First-principles data

When GeSi₅N₈ [F4̄3m] is calculated with LDA (VWN), the calculated band-gap energy is 3.4 eV.
When MgCd₂ZnSe₄ [P3m1] is calculated with DFT-HSE06, the calculated band-gap energy is 1.9 eV.
When CaAu₂Ag₂ [I4/mmm] is calculated with DFT-HSE06, the calculated band-gap energy is 0.0 eV.
We ran LDA (VWN) on TaTiRu3 [Cmcm] and found that its calculated band-gap energy is 0.0 eV.
We ran HISS on GeTe (germanium monotelluride) [Cmc2₁] (keeping the SiTe lattice) and found that its calculated band-gap energy is 0.0 eV. In the lab, unstrained GeTe (amorphous) shows an optical gap of 0.7 eV (298 K, Tauc gap).
When HgZn₂S₃ [Imm2] is calculated with vdW-DF3-opt2, the calculated band-gap energy is 0.8 eV.
When In₃GaAsP₃ [Pm] is calculated with DFT-r2SCAN, the calculated band-gap energy is 0.9 eV.
When MnFe2S4 [C2/m] is calculated with HSE12, the calculated band-gap energy is 0.0 eV.
When Cs₂SCl₄Br₂ [I4/mmm] is calculated with HLE16, the calculated band-gap energy is 2.1 eV.
When ZnInGaTe4 [I-4] is calculated with GW (G0W0 from r2SCAN), the calculated band-gap energy is 2.0 eV.
When Ba2ZrGeO6 [Fm-3m] (on the lattice of Ba2ZrSnO6) is calculated with DFT-PBEsol, the calculated band-gap energy is 2.9 eV.
We ran DFT (LDA) on Hf₂Mo₃Cr [R3̄m] and found that its calculated band-gap energy is 0.0 eV.
When CsKZrF₆ [P312] is calculated with DFT-HSE06, the calculated band-gap energy is 8.9 eV.
We ran DFT (LDA) on PdAg₅ [Cmmm] ((100) in-plane biaxial strain of +2.4%, no out-of-plane cell relaxation) and found that its calculated band-gap energy is 0.0 eV.
We ran evGW0@r2SCAN on SrTe [P63/mmc] (-2.4% uniaxial strain along [11-20]) and found that its calculated band-gap energy is 3.1 eV. When unstrained SrTe (Fm-3m) is measured, the smallest direct gap is 3.6 eV (optical spectroscopy).
We ran DFT-HSE06 on PbSnTeSe [P2₁/m] and found that its calculated band-gap energy is 0.6 eV.
When In₄As₃Sb [Amm2] is calculated with DFT-HSE06, the calculated band-gap energy is 0.0 eV.
When BeCd₃S₄ [P4̄3m] (ε_biax = +0.5% in the (001) plane) is calculated with DFT-HSE06, the calculated band-gap energy is 2.8 eV.
We ran evGW0@r2SCAN on LiSn₂Br₅ [P1̄] (keeping the LiSn₂Cl₅ lattice) and found that its calculated band-gap energy is 2.7 eV.
When Cs₂GeCl₅I [I4mm] (ε_biax = +1.5% in the (110) plane) is calculated with r2SCAN+D3(BJ), the calculated band-gap energy is 1.4 eV.
We ran B1WC on FrRb3Br4 [Cmmm] and found that its calculated band-gap energy is 5.3 eV.
When Ca₂Sn₃O₈ [C2/m] (under 15 GPa pressure) is calculated with DFT-r2SCAN, the calculated band-gap energy is 3.8 eV.
We ran DD-RSH-CAM on BeCd₂ZnS₄ [R3m] (under uniaxial strain of +1.2% in the [112̄0] direction) and found that its calculated band-gap energy is 3.1 eV.
When MgZnSe₂ [Pmc2₁] is calculated with DFT-HSE06, the calculated band-gap energy is 2.9 eV.